First-principles data

With PBE+D3(BJ), we obtain for HfSSe in P-3m1 (P-3m1 configuration, 12% heteroatomic pairs) a volume of 22.8 Å³ per atom.

With SevenNet-l3i5 (machine-learned potential), we obtain for MoCoIr in Imma a shear modulus (Hill average) of 106.3 GPa, a Young's modulus (Hill average) of 280.9 GPa, a Poisson's ratio (Hill average) of 0.321, a longitudinal speed of sound in a polycrystal of 5.377 km/s, a transverse speed of sound in a polycrystal of 2.759 km/s and an elastic Debye temperature of 383.9 K.

Experimentally, unstrained ZnS (P63mc) has a hole mass of 1.4 m_e (along c, top). With PBEsol+D3, we obtain for wurtzite ZnS in P63mc (+0.75% biaxial strain in the (10-10) plane) a hole mass (harmonic mean over directions) of 0.459 m_e, an energy relative to the unstrained cell of 0.888 meV/atom and a mean in-plane stress, positive in tension of 1.115 GPa.

Calculations on AuCu2 in P-3m1 with MS2 yield a density of states within about 0.2 eV of the Fermi level of 0.296 states/eV per atom and a mean Fermi velocity of 10.53 10⁵ m/s.

Calculations on CdPTe3 in C2/m (+3.6% biaxial strain in the (001) plane) with HSE yield a calculated smallest direct gap of 1.395 eV.

With revPBE+D3(BJ), we obtain for AlBNP in R3m a calculated band gap of 0.84 eV.

Calculations on SiGeO4 in Cmmm (uniaxial strain ∥ [001]: +3%) with GGA-PBE (remark: without LO-TO splitting) yield a top optical phonon of 838 cm⁻¹.

Calculations on LaYAl2O6 in P4/mmm with r²SCAN (remark: without LO-TO splitting) yield a top optical phonon of 786 cm⁻¹.

With GGA-PBE, we obtain for In3P2Sb in C222 a calculated band gap of 0.00 eV.

With GGA-PBEsol, we obtain for Ca2HfNbO6 in P4/mmm a volume of 13.0 Å³ per atom.

Calculations on CdSnSe2 in R-3m with MACE-MPA-0 (machine-learned potential) yield a volume of 25.8 Å³ per atom.

With PBE+U, we obtain for ZnCr2O4 in Fd-3m (spins ferromagnetic) a calculated band gap of 3.61 eV.

Experiment gives unstrained TiO2 (anatase, I41/amd) a smallest direct gap of 3.98 eV (experiment quoted from earlier work). Calculations on TiO2(B) in C2/m (+2.4% biaxial strain in the (001) plane) with GLLB-SC yield a calculated smallest direct gap of 5.053 eV.

Measurements on unstrained SiC (3C, F-43m) find a smallest direct gap of 6.0 eV (298 K). With r²SCAN, we obtain for 6H-SiC in P63mc (+1% biaxial strain in the (0001) plane) a calculated smallest direct gap of 3.558 eV.

With PET-OMAD-S+D3(BJ) (machine-learned potential), we obtain for ZrTiN2O in Cc (-3% isotropic strain within the (001) plane) a volume of 10.8 Å³ per atom.

With GGA-PBE, we obtain for InAlPSb in P3m1 (+2% isotropic strain within the (10-10) plane) a density of states within about 0.2 eV of the Fermi level of 0.098 states/eV per atom, an energy relative to the unstrained cell of 6.841 meV/atom and a mean in-plane stress, positive in tension of 1.914 GPa.

With GGA-PBEsol, we obtain for CdZnSi2S6 in R3 a volume of 18.4 Å³ per atom.

Calculations on Ca4Cu2PbBi in R-3m with r2SCAN+rVV10 (remark: doubtful) yield a density of states within about 0.2 eV of the Fermi level of 0.257 states/eV per atom.

With PBE+D3, we obtain for Al4P2AsSb in Pmm2 a bulk modulus of 71 GPa.

Calculations on AgCoAl in I4mm (+4.5% biaxial strain in the (001) plane) with r²SCAN yield a volume of 14.0 Å³ per atom.

Calculations on LaMn4Al8 in I4/mmm (-1.5% isotropic strain within the (001) plane) with GGA-PBEsol yield a net moment of 0.63 μB per atom.

Calculations on Si3C in P-4m2 (+1.2% isotropic strain within the (001) plane) with WC yield a density of states within about 0.2 eV of the Fermi level of 0.094 states/eV per atom.

Calculations on CdHgSe2 in P-4m2 with Stillinger-Weber (force field) yield a volume of 27.9 Å³ per atom.

With GGA-PBEsol, we obtain for Cu2Al3 in Immm (uniaxial strain ∥ [100]: +0.8%) a volume of 13.8 Å³ per atom.

With LDA, we obtain for HfZr2TiO8 in R3m a calculated smallest direct gap of 2.051 eV.

With PET-MAD-S 1.6 (machine-learned potential), we obtain for CsSrBrCl2 in P4/mmm a bulk modulus of 21 GPa.

Calculations on La2ScAlO6 in R-3 (-2% biaxial strain in the (0001) plane) with GGA-PBEsol yield a volume of 11.6 Å³ per atom.

Calculations on CsBiO3 in Pm-3m (uniaxial strain ∥ [001]: -1.6%) with GGA-PBEsol yield a calculated band gap of 0.00 eV.

Calculations on Cd3STe2 in P3m1 with GGA-PBEsol yield an energy of formation of -0.42 eV per atom.

Calculations on zinc-blende VN in F-43m with r²SCAN (remark: doubtful) yield an energy relative to the rocksalt structure of 151.6 meV/atom.

Calculations on YNb in P-6m2 with GGA-PBEsol yield a density of states at the Fermi level of 1.173 states/eV per atom, a mean Fermi velocity of 2.866 10⁵ m/s, a shear modulus (Hill average) of 21.31 GPa, a Young's modulus (Hill average) of 59.13 GPa, an elastic constant C11 of 107.6 GPa and an elastic constant C12 of 81.82 GPa.

Calculations on PtCuAl in I4mm with GGA-PBE yield a calculated band gap of 0.00 eV.